- Pb4SnSe4Te (#8), neutral tellurium-on-selenium antisite (site 3 of 4), periodic cell with 30 atoms: PBE0@PBE calculated widest gap near the Fermi level 0.955 eV, calculated gap between filled and empty levels 0.955 eV; vs observed: undoped Pb4SnSe4Te (alloy, Fm-3m): band gap 0.14 eV (300 K, handbook value)
- HfTiGeSi3 (#5), neutral hafnium-on-germanium antisite, periodic cell with 36 atoms: PBEsol mean outward shift of the defect site's first shell of neighbours 0.057 Å, largest shift of a host atom 0.150 Å
- Hg2Mg5ZnS4Se4 (P1): PET-OMat-S+D3(BJ) (machine-learned potential) shear modulus (Hill average) 16.52 GPa, Young's modulus (Hill average) 45.01 GPa, highest zone-centre vibration of the computed cell 368.1 cm⁻¹, energy of mixing from HgZn3S2Se2 and HgMg3S2Se2 in the Cm structure 8.968 meV/atom, Poisson's ratio (Hill average) 0.362, longitudinal speed of sound in a polycrystal 4.174 km/s
- CrP(11-20) (#194), 7.6 Å thick film: PBE (remark: doubtful) work function 4.50 eV
- CdSe, (110) surface slab, slab thickness of about 8 Å: PBE+SOC electron affinity 4.71 eV
- Ge3Si2 (#8): PET-OMat-S (machine-learned potential) energy of formation 0.02 eV/atom
- delta-TiH2, lead atom occupying a titanium lattice site, substituted fraction x = 1/8: TPSS (remark: doubtful: it includes the strain energy of another functional's geometry) substitution energy 4.92 eV
- Ga3AlAs3Sb (P3m1), Si substituting for Ga (site 3 of 3), 1 in 12: PBE (remark: doubtful) substitution energy 1.22 eV
- Zr2Ti3N5 (#166), oxygen atom occupying a nitrogen lattice site (next to 6 Ti), 20% O doping: PBE density of states within about 0.4 eV of the Fermi level 0.447 states/eV per atom
- IrCo2Ni (#156), iron atom occupying a nickel lattice site (next to 6 Co and 6 Ni), 25% Fe doping: revPBE density of states within about 0.4 eV of the Fermi level 1.242 states/eV per atom, spin polarisation near the Fermi level -24.06 %, net spin moment of the cell 18.57 μB, largest spin moment on one atom 2.485 μB
- BaO2 (Immm), neutral Li interstitial, under -1.6% of biaxial strain in the (100) plane, 24-atom cell, O-rich: LAK (remark: doubtful: it includes the strain energy of another functional's geometry) defect formation energy 1.87 eV
- AuAgI2 (R3m), (11-20) surface, 9.1 Å film: PBE0@PBE (remark: doubtful: the cells may differ in a second way, such as a distortion that only some of them made, so their differences needn't come from the stated change) calculated smallest direct gap 3.432 eV
- HfTaTe4 (#10), 2D form, 2-layer stack: r2SCAN+D3(BJ) work function 4.56 eV
- B4 MgO(11-20), 5.0 Å thick film: revPBE+D3(BJ) (remark: doubtful: it includes the strain energy of another functional's geometry) surface energy 1.96 J/m2; vs observed: MgO (Fm-3m): mean surface energy 1 J/m² (298 K)
- Ti2CN (#166), sulfur atom occupying a nitrogen lattice site, substituted fraction x = 1/7: PBEsol lattice constant a 3.040 Å, lattice constant c 14.95 Å, mean distance from the doped site to its 6 nearest neighbours 2.310 Å, change in volume per atom 3.873 %
- Hg2ZnTe3 (#44): PET-OMat-S (machine-learned potential) bulk modulus 35 GPa
- TaW2Ge2Si4 (Cm), (010) surface, 4.6 Å film: PBEsol density of states within about 0.2 eV of the Fermi level 0.589 states/eV per atom
- HfZr3Ge4Si4 (C222): PBEsol density of states within about 0.4 eV of the Fermi level 0.331 states/eV per atom, energy of mixing from ZrGeSi and HfGeSi in the F222 structure -0.393 meV/atom
- HfVPd2Ni4Ge4 (#107): SevenNet-l3i5 (machine-learned potential) volume 14.1 Å³/atom
- ZrTiO4 (P21212), (010) surface, 10.3 Å film: HSE06 electron affinity 3.30 eV
- In2SeS (#11), 2D form, number of layers: 1: HSE06@PBE electron affinity 3.45 eV
- RuCoNiAl6(11-20) (#156), 6.0 Å thick film: PET-OMat-S (machine-learned potential) surface energy 1.40 J/m2
- HfSeTe, phosphorus atom occupying a selenium lattice site in a sheet, with 8.33% phosphorus and +2.4% equibiaxial strain in the sheet plane: PBE (remark: doubtful) work function 5.51 eV
- VWSi4(010) (#65), 7.8 Å thick film: r2SCAN+rVV10 work function 4.46 eV
- alpha-Ga2O3(0001) (#167), 9.1 Å thick film: PBE mean distance to the nearest neighbour 1.900 Å, distance between the film's outermost nuclei 6.976 Å, shortest distance between two atoms 1.798 Å
- WCu5 (P6322), (10-10) surface, 3.9 Å film: revPBE (remark: doubtful: it includes the strain energy of another functional's geometry) surface energy 1.90 J/m2
- TaNbC2 (R-3m): r2SCAN+SOC density of states within about 0.4 eV of the Fermi level 0.324 states/eV per atom
- rhombohedral BN, 2D form, 2-layer stack: HSE06 calculated band gap 5.71 eV; vs observed: BN (R3m): optical gap 6.15 eV (film, 1 layer, 4 K, deep-UV reflectance contrast)
- Fe (#225): PW91 (remark: doubtful) volume 10.3 Å³/atom; vs observed: Fe (Im-3m): volume 11.77 Å³/atom (300 K, diffraction)
- Cd2MgZnCl8, sheet: PBE energy of mixing from CdZnCl4 and CdMgCl4 as such sheets 0.673 meV/atom
- Al2NP (#160), neutral hydrogen at an interstitial site, 28-atom host supercell, chemical potentials taken from the elemental phases: TPSS (remark: doubtful: it includes the strain energy of another functional's geometry) defect formation energy 1.03 eV
- α-SnS (#62), 2D form, 3-layer stack: HSE06@PBE electron affinity 3.24 eV; vs observed: SnS (Pnma): electron affinity 3.65 eV (single crystal, 300 K, XPS and IPES)